Computed values

At the HSE06 hybrid DFT level, Al1 Mo1 V4 (P4/mmm) (at 6 GPa) shows a theoretical band gap of 0.00 eV.

According to GGA-PBEsol, F6 Li2 Ti1 (P-31m) (remark: without LO-TO splitting) has a top optical phonon of 591 cm-1.

According to r2SCAN meta-GGA, Al1 Cu1 Ru2 (R-3m) has a density of 9.126 g/cm³, a mean distance to the nearest neighbour of 2.588 Å, a lattice constant a of 2.724 Å, a lattice constant c of 24.86 Å and a mean distance from the Al site to its 12 nearest neighbours of 2.649 Å.

According to r2SCAN meta-GGA, ordered GaAs0.5Sb0.5 (Cm) has a theoretical smallest direct gap of 0.402 eV. In experiments on GaAs0.5Sb0.5 (alloy, F-43m), the band gap is 0.81 eV.

At the GGA-PBEsol level, Ba1 Ca2 Mg6 Sb6 (P-31m) shows a bulk modulus of 41 GPa.

At the r2SCAN meta-GGA level, D022 VNi3 shows a volume of 10.9 Å³/atom. Experimentally, VNi3 (I4/mmm) has a volume of 11.14 Å³/atom (diffraction).

At the PET-MAD-S 1.6+D3(BJ) (machine-learned potential) level, Ge1 In1 O3 (P-31m) shows a shear modulus (Hill average) of 43.77 GPa, a Young's modulus (Hill average) of 115.8 GPa, an elastic constant C11 of 219.0 GPa, an elastic constant C12 of 87.63 GPa, an elastic constant C13 of 66.25 GPa and an elastic constant C33 of 136.6 GPa.

According to r2SCAN meta-GGA, Ba2 S3 Sr1 (Immm) has a hole mass (harmonic mean over directions) of 0.613 m_e.

According to PBEsol+SOC, Ce1 Fe2 Si2 (I4/mmm) has a density of states within about 0.2 eV of the Fermi level of 1.145 states/eV per atom.

According to r2SCAN meta-GGA, Ba2 Pd1 Sr3 (Immm) has a lowest optical phonon at the zone centre (negative if imaginary) of 29.72 cm⁻¹.

According to r2SCAN meta-GGA, ordered Ba0.25Sr0.75ZnO2 (Pm) has an energy of formation of -2.30 eV/atom.

According to HSE06 hybrid DFT, In3 S2 (R-3m) has a lowest optical phonon at the zone centre (negative if imaginary) of 37.47 cm⁻¹.

According to HSE06 hybrid DFT, LiPbSb (F-43m) has a theoretical band gap of 0.00 eV.

At the HSE06 hybrid DFT level, Al3 As1 P2 (Imm2) (+1.5% equibiaxial strain in (100), other strain components zero) shows a theoretical band gap of 2.11 eV.

At the PET-MAD-S 1.6 (machine-learned potential) level, Ba2Al (I4/mmm) shows a volume of 44.9 Å³/atom.

According to SG4, Ga1 Hf1 Pd1 (P-6m2) has a density of states within about 0.2 eV of the Fermi level of 0.607 states/eV per atom.